DFT results

GGA-PBEsol run on rhombohedral K3B6O10Br (space group R3m) finished: heat of formation = -2.42 eV per atom
GGA-PBE run on LuNi (space group Pnma) finished: heat of formation = -0.49 eV per atom; vs experimental value: formation enthalpy -0.49 eV per atom (give or take 0.023, by high-temperature direct synthesis calorimetry)